First-principles data

We ran r2SCAN+D3(BJ) on bcc Cd (remark: doubtful) and found that its mean Fermi velocity is 14.83 10⁵ m/s.
When Ag$_{2}$Pb (Fm$\bar{3}$m) is calculated with PET-OMat-S (machine-learned potential), the elastic constant C11 is 43.55 GPa, the elastic constant C12 is 52.92 GPa and the elastic constant C44 is -9.27 GPa.
We ran GGA-PBE on Na$_{2}$CuSi$_{2}$O$_{6}$ (P2$_{1}$/c) (on the lattice of Na2CuC2O6) and found that its net moment is 0.09 μB per atom.
When Ni (P6$_{3}$/mmc) (started as P63/mmc) is calculated with LDA (remark: doubtful: it includes the strain energy of another functional's geometry), the energy relative to the fcc structure is 11.73 meV/atom.
We ran rev-vdW-DF2 on TlI-type SnS (-1.6% uniaxial strain along [001]) (remark: without LO-TO splitting) and found that its top optical phonon is 233 cm⁻¹.
We ran LDA on YInN$_{2}$ (R$\bar{3}$m) and found that its mean electron mass is 0.20 electron masses.
We ran GGA-PBE on Nb$_{4}$SiCN$_{2}$ (C2/m) (+3% biaxial strain in the (001) plane) and found that its longest distance from C to its first shell of neighbours is 2.295 Å and its strain normal to the (001) plane is -2.084 %.
When GaBAsP (R3m) (-0.75% uniaxial strain along [1-100]) is calculated with r2SCAN+rVV10, the energy relative to the unstrained cell is 0.588 meV/atom and the uniaxial stress, positive in tension is -1.483 GPa.
We ran PET-OMat-S (machine-learned potential) on K$_{3}$NaCr$_{2}$O$_{8}$ (P$\bar{3}$m1) (at 4.5 GPa) and found that its volume is 14.8 Å³ per atom. Measurements on K3NaCr2O8 (P-3m1) at ambient pressure find a volume of 15.97 Å³/atom (diffraction).
When fcc Co is calculated with MEAM (force field), the energy relative to the hcp structure is 3.62 meV/atom.
When BaAgAs (P63/mmc) is calculated with PBE+D3(BJ), the bulk modulus is 49 GPa.
We ran r²SCAN on MnFePt$_{6}$ (P4/mmm) (+0.5% uniaxial strain along [110]) and found that its density of states within about 0.2 eV of the Fermi level is 0.635 states/eV per atom, its spin polarisation near the Fermi level is 6.51 %, its largest spin moment on one atom is 4.088 μB, its energy relative to the unstrained cell is 0.300 meV/atom and its uniaxial stress, positive in tension is 1.303 GPa.
When Ca$_{2}$Co$_{5}$C$_{4}$ (Fmmm) is calculated with GGA-PBE, the net moment is 0.04 μB per atom.
When a nanosheet of HgBiSe$_{2}$S is calculated with GGA-PBEsol, the ionization potential is 5.22 eV.
We ran MACE-MPA-0 (machine-learned potential) on TiCu (P$\bar{6}$m2) and found that its energy of formation is 0.11 eV per atom. In experiments on TiCu (P4/nmm), the formation enthalpy is -19.2 kJ/mol (powder, high-temperature calorimetry).
When BaB6 (Pm-3m) is calculated with PET-MAD-S 1.6 (machine-learned potential) (remark: without LO-TO splitting), the top optical phonon is 984 cm⁻¹.
When MnSnCl$_{6}$ (R3) is calculated with LDA+U, the largest spin moment on one atom is 4.550 μB.
We ran r²SCAN on FeB2 (Pnma) (+1% biaxial strain in the (010) plane) and found that its longest distance from B to its first shell of neighbours is 2.239 Å and its strain normal to the (010) plane is -0.402 %.
When ordered PtGe$_{0.5}$Si$_{0.5}$ (P4/mmm) is calculated with r²SCAN, the lowest optical phonon at the zone centre (negative if imaginary) is -70.10 cm⁻¹.
When BaNi$_{2}$P$_{2}$ (I4/mmm) (+2% biaxial strain in the (001) plane) is calculated with GGA-PBEsol, the volume is 18.1 Å³ per atom.
We ran EAM (force field) on W$_{3}$Re (Immm) (+4.5% uniaxial strain along [001], other dimensions held) and found that its lowest optical phonon at the zone centre (negative if imaginary) is 99.00 cm⁻¹.
When PdS$_{2}$ (P6$_{3}$/mmc) is calculated with optB86b-vdW (remark: doubtful: it includes the strain energy of another functional's geometry), the energy relative to the Pbca structure is 360.6 meV/atom.
When HfSiC$_{2}$ (P6$_{3}$mc) is calculated with AM05 (remark: doubtful: it includes the strain energy of another functional's geometry), the energy of formation is -0.03 eV per atom.
We ran MACE-MPA-0 (machine-learned potential) on YScO3 (P3m1) and found that its volume is 12.7 Å³ per atom.